First-principles data

AmSiO4 in I41/amd was studied in HSE06, where its theoretical bandgap equals 1.98 eV.

GaSiAs in Pmn21 was studied in G0W0 with spin-orbit coupling, where its theoretical bandgap equals 1.56 eV.

Within r2SCAN+U, FeSbO3 in P2_1/c, no. 14 is found to have a theoretical bandgap of 1.89 eV.

Li2Sr2Mg2SiTeSe2 in P-3m1, no. 164 was studied in DD-r2SCANH with spin-orbit coupling, where its theoretical bandgap equals 1.48 eV.

ordered Sn0.5Ge0.25Si0.25 in I-42d, no. 122 was studied in HSE06, where its theoretical bandgap equals 0.61 eV.

LaMgSiO4F in C2/c, no. 15 was studied in HSE06, where its theoretical bandgap equals 7.17 eV.

Within HSE06 with spin-orbit coupling, BeTe in P6_3mc, no. 186 is found to have a theoretical bandgap of 2.55 eV. Experimentally, BeTe (zincblende, F-43m) has a band gap of 2.7 eV.

Within HSE06+D3, HfMo3Se8 in P3m1, no. 156 is found to have a theoretical bandgap of 0.00 eV.

SnGe2S3 in P2_1/m, no. 11 was studied in HSE06, where its theoretical bandgap equals 0.71 eV.

Within HSE06, Bi7Cu8TcO8Se8 in P4mm, no. 99 is found to have a theoretical bandgap of 1.00 eV.

Within r2SCAN+rVV10, Rb2BaO2 in R-3m, no. 166 is found to have a theoretical bandgap of 1.16 eV.

Within HSE06, Y7Te8I5 in P1 is found to have a theoretical bandgap of 1.59 eV.